Li2ZnSiSe4 (Pc) by QSGW -> QSGW direct band gap 5.05 eV
strontium hydride (Fm-3m, cubic) by QSGW -> QSGW direct band gap 6.52 eV
RbSbO3 (Cmmm) by QSGW -> QSGW direct band gap 4.08 eV
hcp yttrium trihydride (P6_3cm, hexagonal) by QSGW -> QSGW direct band gap 1.46 eV [experiment: YH3 (P63cm): optical gap = 2.66 eV (at room temperature, by optical transmission, on an epitaxial film)]